First-principles data

ordered Ge0.5Si0.5C [P3m1], Ge_C (q = 0) (next to 4 Si), 32-atom cell, from the pure elements | PBE+D3(BJ) (remark: doubtful: it includes the strain energy of another functional's geometry) | defect formation energy: 4.3 eV
ordered GeSe0.75S0.25, Sb_S in a sheet, 1 in 4 | DFT (PBE) | unit cell dimension a: 7.832 Å | unit cell dimension b: 8.513 Å | thickness between the outermost atoms: 3.146 Å | average bond length at the dopant site (3 nearest neighbors): 2.816 Å | areal strain based on area per atom: -0.737 %
Ge7Si3 [Cm], neutral Ge vacancy (site 1 of 7), 30-atom cell | DFT (r2SCAN) (remark: doubtful) | total spin moment ms of the cell: 0.257 Bohr magnetons | largest single-site spin moment (m_max): 0.058 Bohr magnetons
SrCaTiSnO6 [Pmmm] | rigid-ion Morse (force field) | average volume per atom: 12 Å³ per atom
GeSi2 [I-4m2], neutral Ge vacancy, 30-atom cell, Si-rich | DFT (PBEsol) | defect formation energy: 3.4 eV
(010)-oriented GeSi5 surface [Imm2], 11.7 Å film, hydrogen-capped | DFT-LDA (remark: doubtful: it includes the strain energy of another functional's geometry) | surface energy referenced to the bulk and molecular H2: 0.046 J/m²
aluminum nitride (AlN), (001) film, about 10 Å thick, with In for the outermost Al | revPBE | ionization potential (IP): 1.9 eV
HfSnGe2O8 [C222] | DFT (PBE) (remark: doubtful) | harmonic average of the effective mass of holes over crystal directions: 3.287 m_0
HfZrSe2Te2 [Cm], sheet, 1 layer | rev-vdW-DF2 | D(E) averaged from about 0.2 eV below to about 0.2 eV above EF: 0.180 states/eV per atom
In2AlGaO6 [R3] | rSCAN (remark: doubtful: it includes the strain energy of another functional's geometry) | E_form: -2.2 eV/atom
ScBi2FeO6 [R3], Cl_O (site 1 of 2), 16.7% Cl | DFT (r2SCAN) (remark: not the ground state) | c-axis lattice parameter: 15.27 Å | average bond length at the dopant site (4 nearest neighbors): 2.903 Å | change in cell volume per atom: 21.33 %
ruthenium (Ru), (111) film, about 13 Å thick, with Pd for the outermost Ru | DFT (PBEsol) | work function: 5.0 eV
KNa2AsO4 [I-42m] | DFT-LDA (remark: doubtful: it includes the strain energy of another functional's geometry) | E_form: -1.9 eV/atom
naquite (iron monosilicide), (001) surface plane, 4.4 Å film | DFT (PBEsol) (remark: doubtful) | work function: 4.7 eV
cubic antiperovskite Ca3GeO [Pm-3m] | DFT (PBE) (remark: doubtful) | polycrystalline longitudinal sound velocity: 6.049 km s⁻¹ | isotropic aggregate VS: 3.801 km s⁻¹ | elastic-constant Debye temperature TD: 449.9 K
2H-vanadium ditelluride [P6_3/mmc] | rev-vdW-DF2 | DOS(EF): 0.369 states/eV per atom | spin polarization around the Fermi energy: -49.32 % | largest single-site spin moment (m_max): 0.866 Bohr magnetons
(11-20)-oriented MgHgZnTe3 surface [P3m1], 11.2 Å film | DFT (r2SCAN) | computed E_gap: 1.6 eV
ordered Si0.0625Ge0.9375 [P3m1] | DFT-LDA | computed E_gap (HOMO-LUMO): 0.000 eV
(0001)-oriented bismuth-I surface, 3.9 Å film | PBEsol+SOC (remark: doubtful: it includes the strain energy of another functional's geometry) | surface energy per unit area: 0.2 J/m² [experimental value: Bi (phase not stated): mean surface energy 0.55 J/m² (523 K, approximate value)]
YSc3AlN5 [Cm], V_Sc (q = 0) (site 1 of 3), 50-atom cell | r2SCAN+D3(BJ) (remark: doubtful: the moment doesn't fit the electron count, so bands are partly filled on this k-mesh) | total spin moment ms of the cell: 2.02 Bohr magnetons | largest single-site spin moment (m_max): 0.594 Bohr magnetons
antimony trisulfide (Sb2S3) [C2/m], sheet, 2 layers | HSE06@PBE | computed E_gap: 1.7 eV [experimental value: bulk Sb2S3 (orthorhombic, Pnma): band gap 1.7 eV (300 K)]
(10-10)-oriented Ti2NbCN2 surface [P-3m1], 5.3 Å film | DFT (PBE) | avg. NN distance rNN: 1.988 Å | film thickness t from the outermost nuclear positions: 4.290 Å | shortest interatomic distance: 1.934 Å
BaSrTiSnO6 [Pmmm] | DFT (PBE) | E_form: -2.7 eV/atom
wurtzite indium phosphide | DFT (PBE) | computed min. direct gap: 0.479 eV [experimental value: InP (P63mc): band gap 1.42 eV (nanostructure, 300 K, photoluminescence)]
aluminum antimonide (AlSb) [P3m1], Al_Sb (q = 0), under +0.8% of biaxial strain in the (0001) plane, 36-atom cell, Al-rich | DFT-LDA (remark: doubtful: it includes the strain energy of another functional's geometry) | defect formation energy: 2.2 eV
(001)-oriented B20 RhSn surface, 5.1 Å film | DFT (r2SCAN) | work function: 4.4 eV
VCoSi [I-4m2], Ta_V, under -1% of biaxial strain in the (001) plane (on the ordered crystal's own axes), 1 in 8 | DFT (PBEsol) | substitutional energy: 0.1 eV
In2Ga2AsSb3 [P1], V_Ga (q = 0) (next to 4 Sb), 32-atom cell | DFT (r2SCAN) | average outward displacement of the defect's nearest neighbors: -0.295 Å | greatest distance moved by any host atom: 0.450 Å
WCr2P3 [P-6m2], V_P (q = 0) (next to 6 Cr), 24-atom cell, from the pure elements | DFT (PBE) | defect formation energy: 2.9 eV
Ni3Al4 [C2/m] | DFT (PBEsol) | unit cell dimension a: 11.29 Å | unit cell dimension b: 3.841 Å | c-axis lattice parameter: 4.751 Å | calculated density: 4.806 g cm⁻³ | avg. NN distance rNN: 2.392 Å | angle β between the conventional lattice vectors a and c: 107.7 degrees
(10-10)-oriented HfTa2C3 surface [P-3m1], 8.3 Å film | DFT (PBE) | avg. NN distance rNN: 2.096 Å | film thickness t from the outermost nuclear positions: 7.098 Å | shortest interatomic distance: 1.993 Å
TiGeO4 [Cmmm], neutral O vacancy (next to 1 Ge and 2 Ti), 24-atom cell | DFT-LDA | computed largest gap near EF: 1.067 eV | computed E_gap (HOMO-LUMO): 1.067 eV